With HSE06, we obtain for a Fe dopant on a Si site in chalcopyrite cadmium silicon arsenide (Fe doping level: 10%) a calculated widest gap near the Fermi level of 0.978 eV, a calculated gap between filled and empty levels of 0.000 eV, a net spin moment of the cell of 4 μB and a largest spin moment on one atom of 3.670 μB. Measurements on undoped CdSiAs2 (chalcopyrite, I-42d) find a band gap of 1.55 eV (at Γ). Calculations on CuTa2O6 (Immm) with LC-ωPBE (remark: doubtful) yield a calculated widest gap near the Fermi level of 8.043 eV. In experiments on CuTa2O6 (phase not stated), the band gap is 2.4 eV (approximate). Calculations on a neutral He interstitial in VBr2 (P-3m1) (27-atom cell) with r2SCAN+rVV10 (remark: not the ground state) yield a calculated widest gap near the Fermi level of 2.114 eV and a calculated gap between filled and empty levels of 2.114 eV. Calculations on ordered AlP$_{0.5}$As$_{0.5}$ (P1) with DD-RSH-CAM yield a calculated widest gap near the Fermi level of 2.448 eV and a calculated gap between filled and empty levels of 2.448 eV. Calculations on neutral interstitial As in ordered GaAs$_{0.8}$Sb$_{0.2}$ (I$\bar{4}$) (40-atom host supercell) with DSH yield a calculated widest gap near the Fermi level of 0.760 eV, a calculated gap between filled and empty levels of 0.760 eV, a net spin moment of the cell of 1 μB and a largest spin moment on one atom of 0.277 μB. With PBE0, we obtain for ZrO2 (P42/nmc) a calculated widest gap near the Fermi level of 6.492 eV and a calculated gap between filled and empty levels of 6.492 eV. In experiments on it, the band gap is 5.8 eV (tetragonal). Calculations on MnYGeO$_{5}$ (P$\bar{1}$) with HSE06 yield a calculated widest gap near the Fermi level of 3.200 eV, a calculated gap between filled and empty levels of 3.200 eV and a largest spin moment on one atom of 3.433 μB. Calculations on Al$_{2}$InYN$_{4}$ (I$\bar{4}$) with HSE06 yield a calculated widest gap near the Fermi level of 3.000 eV and a calculated gap between filled and empty levels of 3.000 eV. With optB88-vdW, we obtain for a K dopant on a Ti site in tetragonal strontium titanate (I4/mcm) (1 out of 8) a calculated widest gap near the Fermi level of 1.558 eV and a calculated gap between filled and empty levels of 0.000 eV. In experiments on undoped SrTiO3 (perovskite, I4/mcm), the band gap is 3.26 eV (single crystal, 3 K, optical absorption). With HSE06, we obtain for a Cd dopant on an Al site (site 3 of 3) in ordered In$_{0.25}$Ga$_{0.25}$Al$_{0.5}$P (P$\bar{4}$m2) (1 out of 8) a calculated widest gap near the Fermi level of 1.734 eV and a calculated gap between filled and empty levels of 0.000 eV. Calculations on GdSiO (C2/m) with HISS yield a calculated widest gap near the Fermi level of 1.289 eV, a calculated gap between filled and empty levels of 1.289 eV and a largest spin moment on one atom of 6.925 μB. With HSE06, we obtain for In$_{7}$P$_{3}$As$_{4}$ (R3m) a calculated widest gap near the Fermi level of 0.712 eV and a calculated gap between filled and empty levels of 0.712 eV. With DD-RSH-CAM, we obtain for a Li dopant on a Na site in Sn$_{2}$ZnNa$_{2}$S$_{6}$ (Fdd2) (1 out of 8) a calculated widest gap near the Fermi level of 3.735 eV and a calculated gap between filled and empty levels of 3.735 eV. In experiments on undoped Sn2ZnNa2S6 (orthorhombic, Fdd2), the band gap is 2.71 eV. With LDA, we obtain for S substituting for O (site 6 of 8) in BiNbO4 (P-1) (1 in 16) a calculated widest gap near the Fermi level of 2.239 eV and a calculated gap between filled and empty levels of 2.239 eV. When BiNbO4 (P-1) is measured, the optical gap is 3.36 eV (at an unstated temperature, by diffuse reflectance, on a polycrystal). With LDA, we obtain for a Sb dopant on a Te site in ordered CdS$_{0.8}$Te$_{0.2}$ (I$\bar{4}$m2) (1 out of 5) a calculated widest gap near the Fermi level of 0.448 eV and a calculated gap between filled and empty levels of 0.000 eV. As measured, CdS0.8Te0.2 (alloy) has an optical gap of 2.0 eV (film, direct allowed transition, Tauc plot). With HSE06, we obtain for a Se dopant on a S site (site 1 of 2) in AlGaS$_{3}$ (R32) (1 out of 24) a calculated widest gap near the Fermi level of 2.264 eV and a calculated gap between filled and empty levels of 2.264 eV. With HSE06, we obtain for Na substituting for Pb (next to 4 Se and 2 Te) in Pb3SnSe3Te (Amm2) (1 in 12) a calculated widest gap near the Fermi level of 0.424 eV and a calculated gap between filled and empty levels of 0.000 eV. With MS1, we obtain for In substituting for Mg (site 1 of 3) in Mg3Cd2HgTe6 (Cm) (1 in 9) a calculated widest gap near the Fermi level of 1.071 eV and a calculated gap between filled and empty levels of 0.000 eV. With HISS, we obtain for Au substituting for Ag in Ag3AsO4 (R3c) (1 in 12) a calculated widest gap near the Fermi level of 2.214 eV and a calculated gap between filled and empty levels of 2.214 eV. In experiments on undoped Ag3AsO4 (P-43n), the band gap is 1.6 eV (powder). With HSE06, we obtain for ZrLi$_{2}$Rb$_{2}$Te$_{4}$ (C2) a calculated widest gap near the Fermi level of 2.371 eV and a calculated gap between filled and empty levels of 2.371 eV. With HSE06, we obtain for an O dopant on a H site in MnLiCs$_{2}$H$_{6}$ (P$\bar{3}$m1) (O doping level: 8.33%) (remark: doubtful) a calculated widest gap near the Fermi level of 2.022 eV. With DD-r2SCANH, we obtain for a vanadium dopant on a Nb site in B-niobium pentoxide (V doping level: 12.5%) a calculated widest gap near the Fermi level of 4.227 eV and a calculated gap between filled and empty levels of 4.227 eV. When Nb2O5 (phase not stated) is measured, the band gap is 3.4 eV (n-type). Calculations on a neutral Ge vacancy (4-fold site) in Pt$_{5}$Nb$_{4}$Ge$_{5}$ (P1) (28-atom host supercell) with mTASK yield a calculated widest gap near the Fermi level of 0.562 eV and a calculated gap between filled and empty levels of 0.000 eV. Calculations on CsCO$_{3}$ (R$\bar{3}$c) with PBEsol (remark: doubtful: a missing or small moment may come from starting with too little spin, or none) yield a calculated widest gap near the Fermi level of 4.968 eV and a calculated gap between filled and empty levels of 0.000 eV.